1. Rh4Mo (space group I4/mmm): PBEsol+D3(BJ)-ATM (remark: doubtful) near-Fermi-level density of states (DOS, window half-width ≈ 0.2 eV) 1.082 states/eV per atom
2. SeS (space group P1), +1% biaxial strain in the (001) plane: r2SCAN+D3(BJ) (remark: doubtful: it relaxed to a cell whose proportions differ from the given one's by over 8%) average electron effective mass 0.89 m_0
3. Al4SrBaTe4Se4 (space group C222): r2SCANh calculated direct gap Eg,dir 3.491 eV
4. Al2Ga4InSb7 (space group R3m), -4.5% (0001) biaxial strain, out-of-plane dimension fixed: PBEsol strain energy Es 52.67 meV/atom, ⟨σ∥⟩ (tension positive) -6.921 GPa
5. TiInSn (space group Cmcm): PBEsol average volume per atom 20.2 A^3/atom
6. Sc2Ca3O6 (space group I4/mmm): DD-PBE0 calculated direct gap Eg,dir 5.064 eV
7. NiCoRu5 (space group R3m), at the lattice parameters of Fe5CoNi: PBEsol near-Fermi-level density of states (DOS, window half-width ≈ 0.2 eV) 1.003 states/eV per atom
8. Cd2Cu4S5Se (space group P3m1): HSE06 calculated E_gap 0.00 eV
9. RuCeSbO (space group P4/nmm), at the lattice parameters of CeRuAsO: MACE-MPA-0 (machine-learned potential) K0 172 GPa
10. PdCu5V2 (space group P-4m2): LDA near-Fermi-level density of states (DOS, window half-width ≈ 0.2 eV) 1.023 states/eV per atom
11. VNiCo4S8 (space group R3m): r2SCAN (remark: doubtful: the gap is so narrow that the bands may be crossed or inverted) calculated E_gap 0.04 eV
12. NaFe2Sb2 (space group I4/mmm): PBEsol near-Fermi-level density of states (DOS, window half-width ≈ 0.2 eV) 0.495 states/eV per atom, electron spin polarization in an energy window around EF 4.20 %, second-order elastic constant C11 64.80 GPa, second-order elastic constant C12 70.95 GPa, second-order elastic constant C13 29.88 GPa, second-order elastic constant C33 66.70 GPa
13. B7NP6 (space group I-4m2), +3% (001) biaxial strain: GFN1-xTB (tight binding) mh* (harmonic average over directions) 0.315 m_0, strain energy Es 21.10 meV/atom, ⟨σ∥⟩ (tension positive) 9.808 GPa
14. HgAuF5 (space group C2/m): SCAN+rVV10 (remark: doubtful: it includes the strain energy of another functional's geometry) E_f -1.21 eV/atom
15. MnGe4S5 (space group I4), spins ferromagnetic: r2SCAN total magnetic moment per atom 0.50 μ_B/atom
16. Pt3NiSe8 (space group R-3m): rev-vdW-DF2 E_f -0.32 eV/atom
17. Sc3CoIn (space group P63/mmc), -2.4% uniaxial strain along [1-100]: WC near-Fermi-level density of states (DOS, window half-width ≈ 0.2 eV) 0.962 states/eV per atom
18. Lu2O3 (space group Cmcm), -1% (010) biaxial strain: PET-MAD-S 1.6+D3(BJ) (machine-learned potential) average volume per atom 12.2 A^3/atom [expt.: unstrained Lu2O3 (I213): volume = 13.94 Å³/atom (diffraction)]
19. SnSc3C2 (space group P63/mmc): HSE06 near-Fermi-level density of states (DOS, window half-width ≈ 0.4 eV) 0.473 states/eV per atom, second-order elastic constant C11 121.5 GPa, second-order elastic constant C12 176.3 GPa, second-order elastic constant C13 32.82 GPa, second-order elastic constant C33 192.2 GPa, second-order elastic constant C44 48.27 GPa
20. C28H18N2O2 (space group P21/c): r2SCAN+D4 average volume per atom 9.3 A^3/atom [expt.: volume = 9.75 Å³/atom (296 K, diffraction)]
21. Ge3Si2C3 (space group P-6m2): rev-vdW-DF2 average volume per atom 18.0 A^3/atom
22. NiSb2O6 (space group Cmmm): HSE06 largest atomic spin magnetic moment 1.738 μB [expt.: NiSb2O6 (P42/mnm): ordered moment = 1.6 μB (for Ni, 1.5 K, neutron powder diffraction)]
23. Y2Mn3CoPb4 (space group P-4m2): r2SCAN (remark: not the ground state; doubtful: two programs disagree under PBEsol) average volume per atom 23.3 A^3/atom
24. Au7PtTi (space group Imm2): EAM (force field) (remark: doubtful: it relaxed to a cell whose proportions differ from the given one's by over 8%) K0 154 GPa
25. ZnLiCa2Ba2 (space group Amm2): vdW-DF2 near-Fermi-level density of states (DOS, window half-width ≈ 0.2 eV) 1.019 states/eV per atom
26. Ga4CuIr3La2 (space group P-4m2), -2% (110) biaxial strain: r2SCAN (remark: doubtful) strain energy Es 2.087 meV/atom
27. RuCo4Si5 (space group Cmmm): PET-OMat-S (machine-learned potential) average volume per atom 11.2 A^3/atom
28. Ca2Zn6SiGe (space group Amm2): r2SCAN-L near-Fermi-level density of states (DOS, window half-width ≈ 0.2 eV) 0.265 states/eV per atom
29. Cu3Au-type Ir3Nb: r2SCAN second-order elastic constant C44 263.6 GPa, Poisson's ratio νH in the Hill approximation 0.234, longitudinal sound speed in the polycrystalline material 5.798 km/s, transverse sound velocity vt of the polycrystalline aggregate 3.416 km/s, Debye temperature from elastic constants 458.8 K
30. W3N (space group P6322), pressure: 12 GPa: vdW-DF-cx calculated E_gap 0.00 eV
31. RuYbSe3 (space group Pnma): SevenNet-0 (machine-learned potential) (remark: doubtful: it relaxed to a cell whose proportions differ from the given one's by over 8%; without LO-TO splitting) ω_max(Γ) 221 cm⁻¹
32. CdGe2Br6 (space group C2/m): r2SCAN+rVV10 average electron effective mass 0.50 m_0